Simulation summary

Task: estimate the HSE06 hybrid DFT result for Rb2ThBr6 (space group P21/c, No. 14).
Answer: calculated energy gap 5.54 eV

Q: What does r2SCAN meta-GGA give for KNbSe2 (space group P63/mmc, No. 194)?
A: The ρ is 5.25 g/cm3, the E_compound − E_competing phases is 28 meV per atom and the atomisation energy per atom is 4.27 eV atom⁻¹.

Q: What does r2SCAN meta-GGA give for BaTaS3 (space group P63/mmc)?
A: The calculated energy gap is 0.00 eV.

Task: estimate the HSE06 hybrid DFT result for Y3GaS6 (space group Cmc21, No. 36).
Answer: calculated smallest direct band-gap energy Eg,dir 3.11 eV
Measurements on it find a band gap of 2.88 eV (powder, optical absorption edge).

Q: What does r2SCAN+rVV10 give for Mg2WTe2Cl4 (space group P3m1)?
A: The calculated Kane energy EP of the lowest direct interband transition is 2.15 eV.

Q: What does r2SCAN with independent particles and HSE06's gap, where absorption reaches 1 per μm give for Sr8Al12O21Te2 (space group Pm, No. 6)?
A: The absorption onset (α = 1 μm⁻¹) is 3.37 eV.

Task: estimate the HSE06 hybrid DFT result for KYS2 (space group R-3m).
Answer: calculated energy gap 3.29 eV
As measured, KYS2 (R-3m) has a band gap of 4.01 eV (doped, band edge in photoluminescence excitation).

Q: What does r2SCAN+rVV10 give for NaY4Se5 (space group R-3m)?
A: The lowest plasma energy ħω_p over all polarisations is 0.85 eV, the solar-weighted absorptance of a planar surface is 45 %, the plasmonic figure of merit −ε′/ε″ at 633 nm is 1.19, the reflectance at 633 nm is 48 %, the daylight transmittance at a film thickness of 200 nm is 10 % and the reflectivity difference ΔR between polarisations at λ = 633 nm is 28 points.

Q: What does r2SCAN+rVV10 give for cadmium dibromide (CdBr2) (space group P63mc, No. 186)?
A: The net magnetization is 0.00 μ_B/atom.

Q: What does optB86b-vdW give for Y2NH2 (space group P-3m1, No. 164)?
A: The volume is 12.6 Å³/atom.

Task: estimate the r2SCAN meta-GGA result for Ba2CaLaBi3 (space group P213, No. 198).
Answer: E_f -1.17 eV atom⁻¹

Q: What does r2SCAN+rVV10 with independent particles and HSE06's gap, where absorption reaches 1 per μm give for HgInGaSe2 (space group Pmn21, No. 31)?
A: The absorption onset (α = 1 μm⁻¹) is 1.82 eV.

Q: What does r2SCAN+rVV10 give for thallium(I) hexafluoroarsenate (TlAsF6) (space group R-3, No. 148)?
A: The ω_max(Γ) without LO-TO splitting is 667 cm^-1, the Raman shift of the strongest line from 120 to 400 cm⁻¹ is 363 cm^-1, the scattering efficiency S of the strongest band at Raman shifts from 120 to 400 cm⁻¹ is 15.3 10⁻⁹ per cm and steradian, the combined scattering efficiency of all Raman peaks from 120 to 400 cm⁻¹ (longitudinal optical phonons omitted) is 29.5 10⁻⁹ per cm and steradian and the area of the dominant Raman band in the 120–400 cm⁻¹ window normalised to the whole-spectrum area is 7 %.

Task: estimate the HSE06 hybrid DFT result for Tl2Al2Sb2O7 (space group P-3m1, No. 164).
Answer: calculated energy gap 4.08 eV

Task: estimate the optB86b-vdW result for boron nitride (BN) (space group P-6m2, No. 187).
Answer: volume 8.9 Å³/atom
When BN (F-43m) is measured, the volume is 5.91 Å³/atom (diffraction).

Task: estimate the r2SCAN, of the electrons alone, at long wavelengths result for K5ReO6 (space group C2/m, No. 12).
Answer: refractive index 1.783 and refractive index anisotropy (Δn) 0.025

Q: What does r2SCAN+rVV10 give for cubic CaZrF6 (space group Fm-3m) (remark: without LO-TO splitting)?
A: The top zone-centre optical mode is 635 cm^-1.
In the lab, CaZrF6 (Fm-3m) shows a highest zone-centre phonon of 637 cm⁻¹ (powder, 295 K, micro-Raman).

Task: estimate the r2SCAN+rVV10 result for CsSbS2 (space group C2/c, No. 15) (remark: without LO-TO splitting).
Answer: top zone-centre optical mode 343 cm^-1

Q: What does a calculation of effective masses (r2SCAN on HSE06+D3's structure, without spin-orbit coupling) give for YCuTe2 (space group P2/m, No. 10)?
A: The lowest hole effective mass in any crystal direction is 0.24 mₑ, the largest principal effective mass of holes is 0.63 mₑ, the energy separation to the next band at the valence band maximum is 0.03 eV, the minimum interband spacing to the next-higher band over near-edge electron states is 0.61 eV, the closest approach in energy of the top valence band to the next lower band around the VBM is 0.00 eV and the r2SCAN mean effective mass m* of the heavier carrier type is 0.39 mₑ.

Q: What does PBEsol with the coupling to phonons give for Sc2Rh6C (space group Fm-3m, No. 225)?
A: The electronic specific heat coefficient γ is 14.47 mJ/(mol K²).

Q: What does r2SCAN meta-GGA give for MgCdGeSe4 (space group I-4, No. 82)?
A: The electronic dielectric constant is 6.09, the lowest zone-centre optical mode frequency is 65 cm^-1 and the top of the phonon spectrum at Γ with the LO–TO correction applied is 318 cm^-1.

Task: estimate the r2SCAN meta-GGA result for Li4O(SO4) (space group F-43m) (element: O).
Answer: mean screening shift of the O 1s core level 3.21 eV

Task: estimate the r2SCAN, of the electrons alone, at long wavelengths result for Na3Sc(BO3)2 (space group P21/c, No. 14).
Answer: refractive index 1.673 and refractive index anisotropy (Δn) 0.083

Q: What does r2SCAN meta-GGA give for ThRhH6 (space group R-3m, No. 166)?
A: The lowest zone-centre optical mode frequency is 90 cm^-1 and the ω_max(Γ) without LO-TO splitting is 1820 cm^-1.

Q: What does r2SCAN+rVV10 give for Sc3CuC (space group Pm-3m, No. 221)?
A: The ρ is 3.96 g/cm3, the atomisation energy per atom is 5.24 eV atom⁻¹ and the electronic DOS g(EF) is 0.58 per eV per atom.

Q: What does r2SCAN+rVV10 give for Ra2Pt2Ag (space group Immm, No. 71)?
A: The volume is 27.2 Å³/atom.

Task: estimate the r2SCAN+rVV10 result for PdGeS3 (space group C2/m, No. 12).
Answer: averaged effective mass of the heavier carrier type (electron or hole) 1.26 mₑ

Task: estimate the r2SCAN+rVV10 result for Pd2Se2S (space group Cmc21, No. 36).
Answer: volume 25.8 Å³/atom

Q: What does DD-r2SCANH with spin-orbit coupling give for dibarium titanate (Ba2TiO4) (space group I4/mmm, No. 139)?
A: The difference between the lowest direct and fundamental band gaps (E_dir − Eg) in DD-r2SCANH is 0.13 eV.

Q: What does r2SCAN meta-GGA give for HfBeAs (space group P63/mmc)?
A: The ρ is 9.88 g/cm3, the E_compound − E_competing phases is 372 meV per atom, the atomisation energy per atom is 4.76 eV atom⁻¹ and the electronic DOS g(EF) is 0.53 per eV per atom.

Task: estimate the r2SCAN+D4 result for 2H-LiNbSe2 (temperature: 300).
Answer: lattice thermal conductivity along the most conductive direction at 300 K (dispersion-corrected r2SCAN) 13.0 W/mK, κL,max/κL,min (r2SCAN+vdW, 300 K) 4.7, Tr(κL)/3 of the isotopically pure material at 300 K (BTE, r2SCAN functional) 10.18 W/mK, mean fractional phonon linewidth ⟨Γ/ω⟩ at T = 300 K from vdW-corrected r²SCAN 1.9 %, four-phonon contribution to the total scattering rate of heat-carrying phonons at 300 K (BTE, r2SCAN) 7 % and κ-weighted median phonon MFP (r2SCAN, BTE, 300 K) 28.0 nm

Task: estimate the a fit to the RPA's screening (on r2SCAN's bands) result for BaSeS2 (space group P-421m, No. 113).
Answer: range-separation parameter μ 1.27 Å⁻¹